monoclinic ordered YTa₀.₅Nb₀.₅O₄ (space group P2), at 8 GPa; r2SCAN; lattice constant a: 5.059 Å; lattice constant b: 5.323 Å; lattice constant c: 5.244 Å; density: 6.850 g/cm³; mean distance to the nearest neighbour: 1.960 Å; shortest distance from Nb to its first shell of neighbours: 1.846 Å
rhombohedral FePd (space group R3̄m), -3% biaxial strain in the (10-10) plane, other dimensions held; PBE; net magnetic moment: 1.6 μB per atom [experiment: unstrained FePd (alloy, Fm-3m): saturation moment per atom 1.685 μB (magnetic induction)]
rhombohedral C (space group R3̄); PBE; volume: 6 Å³ per atom [experiment: C (Fd-3m): volume 5.67 Å³/atom (293 K, diffraction)]
rhombohedral PbMgSSe (space group R3m), at 2 GPa; PW91; theoretical smallest direct gap: 2.207 eV
rhombohedral ordered Nb₀.₄Ta₀.₆C (space group R3m); LAK; theoretical band gap: 0.0 eV
trigonal WCrN₂ (space group P3m1); MACE-MPA-0 (machine-learned potential) (remark: doubtful: it relaxed to a cell whose proportions differ from the given one's by over 8%); volume: 11 Å³ per atom
monoclinic PbCdSe₂ (space group Cm), on the lattice of PbZnSe2; r²SCAN+rVV10; mean distance to the nearest neighbour: 2.688 Å; mean distance from the Cd site to its 3 nearest neighbours: 2.643 Å
Pb2ZrTiO6 (space group P4/mmm); LDA; hole mass (harmonic mean over directions): 0.431 m_e
trigonal Ga₃AlIn₂N₆ (space group P31m); PET-OMat-S+D3(BJ) (machine-learned potential) (remark: without LO-TO splitting); highest zone-center phonon frequency: 730 cm⁻¹
hexagonal Ti₂Al₃C₄ (space group P6₃/mmc), +0.5% biaxial strain in the (11-20) plane; PBE; theoretical band gap: 0.0 eV
Fe₂AsCl, 2D sheet; PBEsol; lattice constant a: 3.409 Å; mean distance to the nearest neighbour: 2.412 Å; height between the outermost atoms: 3.418 Å
trigonal CaMg₂Bi₂ (space group P3̄m1); MACE-MPA-0+D3(BJ) (machine-learned potential); shear modulus (Hill average): 22.82 GPa; Young's modulus (Hill average): 57.51 GPa; elastic constant C11: 69.14 GPa; elastic constant C12: 27.44 GPa; elastic constant C13: 24.54 GPa; elastic constant C33: 68.15 GPa
BN (space group P63/mmc); LDA; mean electron effective mass: 0.50 electron masses
rhombohedral ScInO₃ (space group R3c), +1% biaxial strain in the (10-10) plane; HSEsol; theoretical smallest direct gap: 4.263 eV
tetragonal ordered Sc₀.₈In₀.₂N (space group I4/m), +1% biaxial strain in the (001) plane; r2SCAN; energy relative to the unstrained cell: 2.642 meV/atom; mean in-plane stress, positive in tension: 3.855 GPa
Se2MoO9 (space group P-3m1); BLYP; formation energy: -0.3 eV per atom
cubic PbSrTi₂O₆ (space group Fm3̄m); PBEsol; formation energy: -2.8 eV per atom
MoS₂, 2D sheet; PBE (remark: without LO-TO splitting); highest zone-center phonon frequency: 458 cm⁻¹
monoclinic TiW₂Ge₃Si₃ (space group Cm); PET-OMAD-S (machine-learned potential); bulk modulus: 169 GPa
monoclinic Pt₇Cu₃ (space group C2); PET-OMat-S (machine-learned potential); bulk modulus: 211 GPa
orthorhombic ordered Mg₀.₅Cd₀.₅F₂ (space group Cmmm), +3% biaxial strain in the (010) plane; PBEsol (remark: without LO-TO splitting); highest zone-center phonon frequency: 468 cm⁻¹
trigonal Cd₃BeSe₃Te (space group P3m1); PET-OMAD-S (machine-learned potential) (remark: without LO-TO splitting); highest zone-center phonon frequency: 492 cm⁻¹
tetragonal Hg₃S₂Se (space group I4̄m2); PBEsol; density: 7.757 g/cm³; mean distance to the nearest neighbour: 2.570 Å; lattice constant a: 4.224 Å; lattice constant c: 17.87 Å; mean distance from the Hg site to its 4 nearest neighbours: 2.585 Å
monoclinic MnPS₃ (space group C2/m), +1.5% uniaxial strain along [010]; LDA; largest spin moment on one atom: 4.002 μB [experiment: unstrained MnPS3 (C2/m): ordered moment 4.43 μB (for Mn, by neutron diffraction)]